Formula & Space group & Case & Method & Remark & Result & observed \\
\hline
β-GaAlO3 & C2/m & - & PET-MAD-S 1.6 (machine-learned potential) & - & volume 9.9 Å3/atom & - \\
Bi1 Sb1 & R3m & - & DFT-PBEsol & doubtful: the gap is so narrow that the bands may be crossed or inverted & calculated minimum direct energy gap 0.369 eV & - \\
Eu1 Pd1 Si1 & P213 & - & PBE+U & - & a-axis length 6.513 Å & - \\
Hf1 N8 Si5 & Pm & biaxially strained by +2.4% in the (001) plane & HSE06@PBE & - & calculated VBM–CBM gap 4.38 eV & - \\
Ge1 O8 Zr3 & P4/mmm & - & SevenNet-l3i5 (machine-learned potential) & - & minimum optical phonon frequency ω_min at the Γ point (imaginary modes negative) -255.7 1/cm & - \\
ordered AlP0.5As0.5 & P-4m2 & - & PET-OMat-S (machine-learned potential) & without LO-TO splitting & highest phonon wavenumber at q = 0 (without LO–TO splitting) 403 1/cm & - \\
Al1 S6 Sr2 Ta1 & C2/m & - & DFT-PBEsol & - & volume 21.0 Å3/atom & - \\
ordered W0.25Mo0.75S0.75Te1.25 & Cm & - & SCAN & - & calculated minimum direct energy gap 0.847 eV & - \\
W2Ta & Fmmm & - & DFT (LDA) & doubtful: it includes the strain energy of another functional's geometry & E_form -0.04 eV per atom & - \\
wurtzite AlN & - & - & DFT-PBEsol & - & density 3.253 g/cm3; mean nearest-neighbour (NN) spacing 1.892 Å; a-axis length 3.114 Å; c lattice constant 4.984 Å; minimum nearest-neighbour distance for Al 1.892 Å & density 3.3 g/cm³ (ceramic, 99% purity), a = 3.112, c = 4.981 Å (wurtzite) \\
ordered W0.5Mo0.5Se0.75Te1.25 & P3m1 & - & rev-vdW-DF2 & - & calculated minimum direct energy gap 0.702 eV & - \\
Na1 Nb1 O7 Se2 & Cmcm & - & vdW-DF-cx & - & volume 13.8 Å3/atom & - \\
Au1 C2 N2 Na1 & R-3 & biaxially strained by +1% in the (0001) plane & HSE06@PBE & - & calculated VBM–CBM gap 2.19 eV & - \\
Mo1 N4 Ti1 V2 & P-3m1 & P-3m1 ordering, 9% unlike pairs & TPSS & doubtful: it includes the strain energy of another functional's geometry & energy measured from that of the P3m1 ordering with an unlike-pair fraction of 9% 4.130 meV/atom & - \\
zinc-blende HgSe & F-43m & - & DFT-r2SCAN & without LO-TO splitting & highest phonon wavenumber at q = 0 (without LO–TO splitting) 115 1/cm & highest zone-centre phonon 133 cm⁻¹ (90 K, Raman scattering) \\
Si2GeO6 & C222 & -1% biaxial strain in the (010) plane & DFT-r2SCAN & - & calculated minimum direct energy gap 5.439 eV & - \\
antiferroelectric orthorhombic PbHfO3 & - & under uniaxial strain of -0.5% in the [010] direction & CHGNet 0.3.0 (machine-learned potential) & - & strain energy 0.179 meV/atom; stress along the uniaxial loading direction (positive for tension) -0.800 GPa & - \\
Co1 Fe6 Mn1 & R-3m & - & DFT-PBE & - & total magnetic moment per atom 2.06 μB/atom & - \\
ordered In0.5Ga0.5S0.25Se0.75 & P3m1 & biaxially strained by +2.4% in the (0001) plane & vdW-DF & doubtful: the gap is so narrow that the bands may be crossed or inverted & calculated VBM–CBM gap 0.14 eV & - \\
Ba1 O6 Pb1 Zr2 & Cmcm & - & DFT-PBEsol & - & average electron effective mass 0.62 m0 & - \\
C1 Si1 & P63/mmc & - & DFT-PBE & - & density of states N(E) averaged over approximately EF ± 0.2 eV 0.115 states/eV per atom; relative energy E_rel (reference: P3m1 structure) 783.1 meV/atom & - \\
MoAg & Cmmm & -1.6% biaxial strain in the (100) plane & DFT-PBEsol & - & volume 15.7 Å3/atom & - \\
C4 Si3 Ti1 & P3m1 & - & GFN1-xTB (tight binding) & - & calculated VBM–CBM gap 0.64 eV & - \\
ordered PdGe0.5Si0.5 & P4/mmm & - & PET-OMat-S (machine-learned potential) & - & E_form -0.32 eV per atom & - \\
Ag1 Cu1 & Pm-3m & - & DFT-r2SCAN & - & density of states N(E) averaged over approximately EF ± 0.2 eV 0.279 states/eV per atom; average electron speed at the Fermi level 13.08 10⁵ m/s & - \\
B6 La1 & Pm-3m & P = 6 GPa & WC & - & density of states N(E) averaged over approximately EF ± 0.2 eV 0.124 states/eV per atom & - \\
Hf2VMoSi4 & Pmmm & - & DFT-PBE & - & E_form -0.25 eV per atom & - \\
Ge1 Li8 O6 & R-3 & - & DFT-PBE & doubtful & hole effective mass mh* harmonically averaged over directions 1.371 m0 & - \\
ordered Cd0.25Mg0.75S0.75Te0.25 & P3m1 & - & DFT-r2SCAN & - & calculated VBM–CBM gap 1.48 eV & - \\
Al1 B1 P2 & P-6m2 & - & PBE+D3(BJ) & doubtful: the cell's symmetry or starting geometry may have kept it from a lower structure & a-axis length 3.274 Å; c lattice constant 26.59 Å; density 2.683 g/cm3; mean nearest-neighbour (NN) spacing 2.099 Å; minimum first-shell distance around P 1.890 Å; distance from phosphorus to the furthest atom in its first coordination sphere 2.356 Å & - \\
Al8 Eu1 Sc1 & C2/m & - & DFT-PBEsol & - & total magnetic moment per atom 0.69 μB/atom & - \\
wurtzite-derived Zn3MoN4 & - & - & DFT (LDA) & doubtful: it includes the strain energy of another functional's geometry & E_form -0.47 eV per atom & - \\